Calculated properties

Compound & Space group & System & Method & Result & lab value \\
\hline
InSiSe$_{3}$ & P-31m & - & r2SCAN+rVV10 & mean atomic volume 25.0 Å³/atom & - \\
V$_{2}$CoB$_{6}$ & R-3m & spin-unpolarized & DFT (PBE) & formation energy from the elements -0.45 eV atom⁻¹ & - \\
CuMnO3 & P-1 & - & r2SCAN+U & formation energy from the elements -1.43 eV atom⁻¹ & - \\
Co$_{2}$InSe$_{3}$ & I-4m2 & - & DFT (r2SCAN) & current spin polarization along the optimal direction 94 %; maximum altermagnetic spin splitting 1.31 eV; mean altermagnetic spin-splitting energy ⟨ΔE⟩ 0.307 eV; energy of the lowest non-altermagnetic order relative to the lowest altermagnetic order 1.2 meV per magnetic atom & - \\
B3AsO6 & P31m & - & r2SCAN+rVV10 & total magnetic moment per atom 0.00 Bohr magnetons per atom & - \\
RbAuBr$_{3}$Cl & P-1 & - & hybrid DFT (HSE06) & calculated minimum direct energy gap 2.56 eV & - \\
chalcopyrite MgSiN2 & I-42d & - & an optimally tuned hybrid & calculated bandgap energy 5.55 eV & MgSiN2 (Pna21): band gap 5.6 eV (X-ray emission and absorption) \\
Mg2TaN3 & Cmc21 & - & DFT (r2SCAN) & mean atomic volume 13.2 Å³/atom & - \\
orthorhombic silver indium disulfide & - & - & r2SCAN+rVV10 & formation energy from the elements -0.55 eV atom⁻¹ & - \\
W$_{2}$MnB$_{2}$ & Immm & - & DFT (r2SCAN) & mean atomic volume 10.5 Å³/atom & W2MnB2 (P4/mbm): volume 10.58 Å³/atom (diffraction) \\
mercury difluoride & Pnma & - & DFT (r2SCAN) & density 9.83 g/cm³; energy relative to competing phases 82 meV atom⁻¹; crystal binding energy relative to isolated atoms 2.27 eV atom⁻¹ & HgF2 (Fm-3m): cohesive energy 2.25 eV per atom (heats of formation) \\
Pt$_{4}$B$_{3}$ & R3m & - & DFT (r2SCAN) & formation energy from the elements -0.14 eV atom⁻¹ & - \\
dirubidium oxalate & Cmmm & - & DFT (r2SCAN) & mean atomic volume 16.3 Å³/atom & Rb2C2O4 (Pbam): volume 16.09 Å³/atom (diffraction) \\
CaFeVO$_{5}$ & C2/c & - & r2SCAN+U & maximum on-site magnetic moment 3.81 μB; net magnetization 0.00 T; energy advantage of parallel spin alignment over the best alternative arrangement -157 meV per magnetic atom & - \\
inverse trirutile Cr$_{2}$WO$_{6}$ & - & - & hybrid DFT (HSE06) & formation energy from the elements -2.25 eV atom⁻¹ & - \\
KPt$_{3}$P & P4/nmm & - & DFT (r2SCAN) & formation energy from the elements -0.44 eV atom⁻¹ & - \\